compound	symmetry	functional	remark	result	expt.
tetragonal ZrV₅W₂	#139	PET-MAD-S 1.6 (machine-learned potential)	-	shear modulus (Hill average) 46.10 GPa; Young's modulus (Hill average) 126.8 GPa; elastic constant C11 241.8 GPa; elastic constant C12 129.1 GPa; elastic constant C13 135.5 GPa; elastic constant C33 242.9 GPa	-
tetragonal NiCuAs	#129	SevenNet-l3i5 (machine-learned potential)	doubtful: it relaxed to a cell whose proportions differ from the given one's by over 8%	shear modulus (Hill average) 23.41 GPa; Young's modulus (Hill average) 66.35 GPa; elastic constant C11 159.0 GPa; elastic constant C12 87.19 GPa; elastic constant C13 129.7 GPa; elastic constant C33 284.9 GPa	-
TlK2InCl4	P2/m	PET-OMAD-S (machine-learned potential)	-	shear modulus (Hill average) 8.00 GPa; Young's modulus (Hill average) 21.25 GPa; Poisson's ratio (Hill average) 0.329; longitudinal speed of sound in a polycrystal 2.948 km/s; transverse speed of sound in a polycrystal 1.488 km/s; elastic Debye temperature 158.1 K	-
Mg2ScZn	P4mm	PET-OMat-S (machine-learned potential)	-	shear modulus (Hill average) 29.63 GPa; Young's modulus (Hill average) 73.86 GPa; elastic constant C11 77.45 GPa; elastic constant C12 26.22 GPa; elastic constant C13 41.54 GPa; elastic constant C33 63.60 GPa	-
monoclinic La₂HfZrN₂O₄	#5	SevenNet-0 (machine-learned potential)	-	shear modulus (Hill average) 72.32 GPa; Young's modulus (Hill average) 188.2 GPa; highest zone-centre vibration of the computed cell 737.4 cm⁻¹; energy of mixing from LaHfNO2 and LaZrNO2 in the I212121 structure 0.338 meV/atom; Poisson's ratio (Hill average) 0.301; longitudinal speed of sound in a polycrystal 5.847 km/s	-
orthorhombic ScRuGa	#74	PET-OMat-S (machine-learned potential)	-	shear modulus (Hill average) 48.10 GPa; Young's modulus (Hill average) 128.6 GPa; Poisson's ratio (Hill average) 0.337; longitudinal speed of sound in a polycrystal 5.243 km/s; transverse speed of sound in a polycrystal 2.599 km/s; elastic Debye temperature 339.3 K	-
tetragonal AgAuZnGeTe₄	#82	PET-MAD-S 1.6 (machine-learned potential)	-	shear modulus (Hill average) 16.87 GPa; Young's modulus (Hill average) 45.23 GPa; elastic constant C11 63.20 GPa; elastic constant C12 42.45 GPa; elastic constant C13 39.98 GPa; elastic constant C33 56.54 GPa	-
cubic CrMo	#227	DFT-PBEsol	-	shear modulus (Hill average) 120.8 GPa; Young's modulus (Hill average) 315.6 GPa; elastic constant C11 490.7 GPa; elastic constant C12 161.4 GPa; elastic constant C44 98.05 GPa; Poisson's ratio (Hill average) 0.306	-
hexagonal In₃PAs₂	#186	GFN1-xTB (tight binding)	-	shear modulus (Hill average) 17.48 GPa; Young's modulus (Hill average) 47.64 GPa; elastic constant C11 81.97 GPa; elastic constant C12 47.11 GPa; elastic constant C13 39.63 GPa; elastic constant C33 104.9 GPa	-
stannite Ag2CdGeSe4	I-42m	DFT-PBEsol	-	shear modulus (Hill average) 14.88 GPa; Young's modulus (Hill average) 41.03 GPa; elastic constant C11 67.77 GPa; elastic constant C12 50.50 GPa; elastic constant C13 50.47 GPa; elastic constant C33 69.38 GPa	-
zinc-blende MgSe	#216	DFT-r2SCAN	-	shear modulus (Hill average) 17.96 GPa; Young's modulus (Hill average) 48.15 GPa; elastic constant C11 63.83 GPa; elastic constant C12 43.70 GPa; elastic constant C44 26.45 GPa; Poisson's ratio (Hill average) 0.341	-
Ga5AsSb4	Cm	DFT-PBEsol	-	shear modulus (Hill average) 32.52 GPa; Young's modulus (Hill average) 81.27 GPa; Poisson's ratio (Hill average) 0.249; Vickers hardness (empirical estimate) 4.911 GPa; longitudinal speed of sound in a polycrystal 4.193 km/s; transverse speed of sound in a polycrystal 2.423 km/s	-
tetragonal Ba₂AuAlO₄	#123	DFT-PBEsol	-	shear modulus (Hill average) 44.53 GPa; Young's modulus (Hill average) 117.5 GPa; elastic constant C11 160.2 GPa; elastic constant C12 88.59 GPa; elastic constant C13 71.28 GPa	-
trigonal RbCdIrCl₆	#149	MACE-MPA-0+D3(BJ) (machine-learned potential)	-	shear modulus (Hill average) 7.34 GPa; Young's modulus (Hill average) 19.13 GPa; elastic constant C11 40.43 GPa; elastic constant C12 21.24 GPa; elastic constant C13 11.16 GPa; elastic constant C33 12.43 GPa	-
rhombohedral SrAu₂Cd	#166	SevenNet-0 (machine-learned potential)	-	shear modulus (Hill average) 15.00 GPa; Young's modulus (Hill average) 41.12 GPa; elastic constant C11 84.98 GPa; elastic constant C12 53.42 GPa; elastic constant C13 38.06 GPa; elastic constant C33 61.30 GPa	-
TiNbRu3Ag	Amm2	MACE-MPA-0 (machine-learned potential)	-	shear modulus (Hill average) 84.37 GPa; Young's modulus (Hill average) 223.2 GPa; Poisson's ratio (Hill average) 0.323; longitudinal speed of sound in a polycrystal 5.694 km/s; transverse speed of sound in a polycrystal 2.912 km/s; elastic Debye temperature 390.8 K	-
ScZrN	P-6m2	PET-OMAD-S (machine-learned potential)	-	shear modulus (Hill average) 61.42 GPa; Young's modulus (Hill average) 156.9 GPa; elastic constant C11 263.9 GPa; elastic constant C12 82.20 GPa; elastic constant C13 43.32 GPa; elastic constant C33 207.6 GPa	-
monoclinic K₂ThSnSeS₃	#6	PET-MAD-S 1.6+D3(BJ) (machine-learned potential)	-	shear modulus (Hill average) 24.75 GPa; Young's modulus (Hill average) 60.71 GPa; highest zone-centre vibration of the computed cell 283.9 cm⁻¹; energy of mixing from K2ThSnSe4 and K2ThSnS4 in the P2/m structure 9.246 meV/atom; Poisson's ratio (Hill average) 0.226; longitudinal speed of sound in a polycrystal 3.973 km/s	-
tetragonal Sc₆AlN₇	#139	PET-OMAD-S (machine-learned potential)	-	shear modulus (Hill average) 164.4 GPa; Young's modulus (Hill average) 385.0 GPa; elastic constant C11 416.9 GPa; elastic constant C12 67.56 GPa; elastic constant C13 95.73 GPa; elastic constant C33 402.4 GPa	-
orthorhombic Ga₂Al₂As₃Bi	#35	GFN1-xTB (tight binding)	-	shear modulus (Hill average) 20.72 GPa; Young's modulus (Hill average) 54.42 GPa; Poisson's ratio (Hill average) 0.313; longitudinal speed of sound in a polycrystal 3.916 km/s; transverse speed of sound in a polycrystal 2.042 km/s; elastic Debye temperature 229.0 K	-
cubic Nb₆IrRh	#200	PET-OMAD-S (machine-learned potential)	-	shear modulus (Hill average) 78.82 GPa; Young's modulus (Hill average) 208.3 GPa; highest zone-centre vibration of the computed cell 267.9 cm⁻¹; energy of mixing from Nb3Rh and Nb3Ir in the Pm-3n structure -0.257 meV/atom; Poisson's ratio (Hill average) 0.321; longitudinal speed of sound in a polycrystal 5.316 km/s	-
orthorhombic Ba₂As₂O₇	#74	SevenNet-l3i5 (machine-learned potential)	-	shear modulus (Hill average) 68.58 GPa; Young's modulus (Hill average) 173.6 GPa; Poisson's ratio (Hill average) 0.265; longitudinal speed of sound in a polycrystal 6.021 km/s; transverse speed of sound in a polycrystal 3.403 km/s; elastic Debye temperature 471.2 K	-
orthorhombic HfTaAl₂	#65	SevenNet-0 (machine-learned potential)	doubtful: it relaxed to a cell whose proportions differ from the given one's by over 8%	shear modulus (Hill average) 21.66 GPa; Young's modulus (Hill average) 61.63 GPa; Poisson's ratio (Hill average) 0.423; longitudinal speed of sound in a polycrystal 4.083 km/s; transverse speed of sound in a polycrystal 1.492 km/s; elastic Debye temperature 193.8 K	-
tetragonal LuAgF₄	#123	DFT-PBEsol	-	shear modulus (Hill average) 30.85 GPa; Young's modulus (Hill average) 83.22 GPa; elastic constant C11 159.2 GPa; elastic constant C12 80.58 GPa; elastic constant C13 55.79 GPa	-
trigonal LaZrCu₂Sb₂	#164	DFT-PBEsol	-	shear modulus (Hill average) 54.92 GPa; Young's modulus (Hill average) 139.1 GPa; elastic constant C11 194.1 GPa; elastic constant C12 73.47 GPa; elastic constant C13 70.63 GPa; elastic constant C33 110.5 GPa	-
cubic Zr₄BN₃	#221	PET-OMAD-S (machine-learned potential)	-	shear modulus (Hill average) 142.0 GPa; Young's modulus (Hill average) 349.3 GPa; elastic constant C11 458.4 GPa; elastic constant C12 94.42 GPa; elastic constant C44 120.2 GPa; Poisson's ratio (Hill average) 0.230	-
La2Cu	I4/mcm	PET-OMat-S (machine-learned potential)	-	shear modulus (Hill average) 10.88 GPa; Young's modulus (Hill average) 29.79 GPa; elastic constant C11 55.51 GPa; elastic constant C12 40.92 GPa; elastic constant C13 28.94 GPa; elastic constant C33 42.87 GPa	-
MgSiO3	Ibam	SevenNet-0 (machine-learned potential)	-	shear modulus (Hill average) 32.80 GPa; Young's modulus (Hill average) 90.15 GPa; highest zone-centre vibration of the computed cell 1075 cm⁻¹; Poisson's ratio (Hill average) 0.374; longitudinal speed of sound in a polycrystal 8.389 km/s; transverse speed of sound in a polycrystal 3.762 km/s	MgSiO3 (Pbca): Poisson's ratio 0.215 (295 K, Voigt-Reuss-Hill average of measured elastic constants); MgSiO3 (Pnma): transverse speed of sound 6.56 km/s (isotropic average of Brillouin elastic constants); MgSiO3 (perovskite (GdFeO3 type), Pnma): shear modulus 184.2 GPa (Hill average); MgSiO3 (perovskite, Pnma): longitudinal speed of sound 11.1 km/s (298 K); MgSiO3 (phase not stated): Young's modulus 90 GPa (ceramic)
rhombohedral CaPdSb₂O₆	#146	DFT-PBEsol	-	shear modulus (Hill average) 21.73 GPa; Young's modulus (Hill average) 57.00 GPa; elastic constant C11 121.6 GPa; elastic constant C12 74.77 GPa; elastic constant C13 23.54 GPa	-
rhombohedral GaSb	#166	PET-OMAD-S (machine-learned potential)	-	shear modulus (Hill average) 23.37 GPa; Young's modulus (Hill average) 60.01 GPa; energy relative to the zinc blende structure 72.49 meV/atom; Poisson's ratio (Hill average) 0.284; Vickers hardness (empirical estimate) 3.529 GPa; longitudinal speed of sound in a polycrystal 3.743 km/s	GaSb (F-43m): Knoop hardness 450 kgf/mm² (25 g load, orientation-dependent), longitudinal speed of sound 4.3 km/s; GaSb (phase not stated): shear modulus 34.2 GPa (isotropic average); GaSb (sphalerite, F-43m): Young's modulus 76 GPa, Poisson's ratio 0.3
rhombohedral BaMgAuAg	#160	MACE-MPA-0 (machine-learned potential)	-	shear modulus (Hill average) 16.93 GPa; Young's modulus (Hill average) 43.00 GPa; elastic constant C11 64.92 GPa; elastic constant C12 26.42 GPa; elastic constant C13 15.15 GPa; elastic constant C33 45.08 GPa	-
orthorhombic Sr₂CuPdCl₈	#69	HSEsol	not the ground state	shear modulus (Hill average) 14.57 GPa; Young's modulus (Hill average) 39.03 GPa; highest zone-centre vibration of the computed cell 329.4 cm⁻¹; largest spin moment on one atom 0.636 μB; energy of mixing from SrCuCl4 and SrPdCl4 in the I4/mcm structure -0.189 meV/atom; Poisson's ratio (Hill average) 0.340	-